Mg-doped wurtzite BeO with Mg on 4.17% of cation sites, σ = 0, single SQS configuration, Be46Mg2O48 by r²SCAN+rVV10 (remark: not checked against measurements) → lattice constant a 2.712 Å, lattice constant c 4.393 Å
perovskite SrTiO3 with 1 Ba for Sr in 4 formula units, (110) film at +2% biaxial strain, space group Pm, pseudocubic axes a ≤ b by PBEsol (remark: not checked against measurements; for one orientation of the dopants) → lattice constant a 3.937 Å, lattice constant b 3.937 Å, lattice constant c 3.996 Å, volume per formula unit 61.90 Å³, mean bond angle at the anions that join octahedra 172.0 degrees, largest deviation of a cell angle from 90° 1.8 degrees
Al-substituted polar orthorhombic HfO2 with Al on 12.5% of cation sites and 3.12% of the O sites vacant to compensate it, (001)-oriented film at 0% biaxial strain, single Hf28Al4O62 special quasirandom structure by PBEsol (remark: not checked against measurements; a more distorted form of the stress-free polar phase is lower) → lattice constant a 5.243 Å, lattice constant b 4.976 Å, lattice constant c 5.025 Å
polar orthorhombic (Pca21) ZrO2 with Gd on 6.25% of the cation sites and compensating vacancies on 1.56% of the O sites, (001) film at +3% biaxial strain, one quasi-random Zr30Gd2O63 cell by PBEsol (remark: not checked against measurements) → lattice constant a 5.420 Å, lattice constant b 5.229 Å, lattice constant c 5.021 Å
Sc-substituted GaN in the zinc blende structure, with a Sc cation site fraction of 50%, σ = 0, single SQS configuration, Ga24Sc24N48 by r2SCAN → lattice constant a 4.687 Å
perovskite (BaTiO3)_8 containing 1 Ti-site Ga and 1 O-site F, lowest-energy configuration found, zero stress, space group Cm, pseudocubic axes with a ≤ b ≤ c by r²SCAN+rVV10 (remark: not checked against measurements) → lattice constant a 3.968 Å, lattice constant b 3.968 Å, lattice constant c 4.075 Å, volume per formula unit 64.16 Å³, mean bond angle at the anions that join octahedra 174.0 degrees, largest deviation of a cell angle from 90° 0.1 degrees
rutile-phase TiO2 containing 2 Al in place of Ti and 1 vacant O site per 16 formula units, lowest-energy arrangement considered, (100) film with in-plane lattice parameters fixed to those of RuO2, SG P1, axes as in ideal rutile by r²SCAN+rVV10 (remark: not checked against measurements; the rutile cell can't hold a distortion that may lower it) → lattice constant a 4.503 Å, lattice constant b 4.466 Å, lattice constant c 3.106 Å, volume per formula unit 31.23 Å³, largest deviation of a cell angle from 90° 0.9 degrees
planar-constrained hexagonal h-GaN with 25% of the cations replaced by Ca and 25% by Si, σ = 0, single SQS configuration, Ga24Ca12Si12N48 by r2SCAN (remark: not checked against measurements) → lattice constant a 3.392 Å, lattice constant c 4.925 Å
Gd-doped wurtzite Al0.83Sc0.17N with Gd on 2.08% of cation sites, σ = 0, single SQS configuration, Al39Sc8GdN48 by HSE06 (remark: not checked against measurements) → lattice constant a 3.194 Å, lattice constant c 5.023 Å
Sc-doped wurtzite GaN with Sc on 33.3% of cation sites, (0001)-oriented film at -2% biaxial strain, single Ga32Sc16N48 special quasirandom structure by LDA (remark: not checked against measurements) → lattice constant a 3.204 Å, lattice constant c 5.251 Å
Ca-substituted perovskite BaTiO3 (1 Ca on Ba sites per 8 formula units), stress-free, space group Cm, pseudocubic axes a ≤ b ≤ c by LDA (remark: not checked against measurements; functionals give different space groups) → lattice constant a 3.916 Å, lattice constant b 3.916 Å, lattice constant c 3.967 Å, volume per formula unit 60.83 Å³, mean bond angle at the anions that join octahedra 173.9 degrees, largest deviation of a cell angle from 90° 0.1 degrees
wurtzite AlN with Mg on 16.7% of the cation sites and Hf on 16.7% of the cation sites, (0001) film at -2% biaxial strain, one quasi-random Al32Mg8Hf8N48 cell by PBEsol (remark: not checked against measurements) → lattice constant a 3.179 Å, lattice constant c 5.137 Å
rutile-structured TiO2 with Ti-site Si substitution (1 in 8 f.u.), stress-free, space group C2/m, the ideal rutile cell's axes a ≤ b by LDA (remark: not checked against measurements) → lattice constant a 4.506 Å, lattice constant b 4.506 Å, lattice constant c 2.895 Å, volume per formula unit 29.39 Å³, largest deviation of a cell angle from 90° 0.1 degrees
Pca2₁ HfO2 with 18.8% Sn on the cation sites, σ = 0, single SQS configuration, Hf26Sn6O64 by PBEsol (remark: not checked against measurements) → lattice constant a 5.254 Å, lattice constant b 5.014 Å, lattice constant c 5.056 Å
Ca-Ti codoped zincblende GaN with 4.17% and 4.17% of the cations replaced, respectively, σ = 0, single SQS configuration, Ga44Ca2Ti2N48 by r²SCAN+rVV10 (remark: not checked against measurements) → lattice constant a 4.524 Å
wurtzite AlN with Sc on 12.5% of the cation sites, stress-free, one quasi-random Al42Sc6N48 cell by r2SCAN → lattice constant a 3.164 Å, lattice constant c 5.004 Å
wurtzite GaN in which Mg replaces 6.25% of the cations and 2.08% of the N sites are left vacant for charge compensation, σ = 0, single SQS configuration, Ga45Mg3N47 by LDA (remark: not checked against measurements) → lattice constant a 3.172 Å, lattice constant c 5.153 Å
In3 Mg1 Sr1 (space group No. 119) by r2SCAN → lattice constant a 4.700 Å, lattice constant c 12.660 Å [experimental value: a = 4.689, c = 12.629 Å (single crystal, single-crystal X-ray diffraction)]
polar orthorhombic (Pca21) HfO2 with Sc on 12.5% of the cation sites and compensating vacancies on 3.12% of the O sites, (111) film at -2% biaxial strain, one quasi-random Hf28Sc4O62 cell by r²SCAN+rVV10 (remark: not checked against measurements) → lattice constant a 5.157 Å, lattice constant b 5.002 Å, lattice constant c 5.041 Å
Sc-doped layered hexagonal AlN (41.7% of cation sites, layers held flat), in-plane cell vectors of the wurtzite phase's (0001) plane scaled by -2% biaxial strain, one special quasi-random Al28Sc20N48 cell by LDA (remark: not checked against measurements) → lattice constant a 3.236 Å, lattice constant c 4.473 Å
perovskite (CaTiO3)_8 containing 1 Ca-site La and 1 Ti-site Ga, SG P1, 1 SQS cell, unstressed, pc axes a ≤ b ≤ c by PBEsol (remark: not checked against measurements) → lattice constant a 3.809 Å, lattice constant b 3.822 Å, lattice constant c 3.824 Å, volume per formula unit 55.67 Å³, mean bond angle at the anions that join octahedra 154.4 degrees, largest deviation of a cell angle from 90° 1.0 degrees
La-doped layered hexagonal Al0.75Sc0.25N (16.7% of cation sites, layers held flat), in-plane cell vectors of the wurtzite phase's (0001) plane scaled by +1% biaxial strain, one special quasi-random Al28Sc12La8N48 cell by r2SCAN (remark: not checked against measurements) → lattice constant a 3.403 Å, lattice constant c 4.913 Å
planar-constrained hexagonal h-AlN with 25% of the cations replaced by Mg and 12.5% by Ta, in-plane cell vectors of the wurtzite phase's (0001) plane scaled by -1% biaxial strain, one special quasi-random Al30Mg12Ta6N48 cell by PBEsol (remark: not checked against measurements) → lattice constant a 3.194 Å, lattice constant c 4.508 Å
rock salt GaN with In on 4.17% of the cation sites, stress-free, one quasi-random Ga46In2N48 cell by LDA (remark: not checked against measurements) → lattice constant a 4.203 Å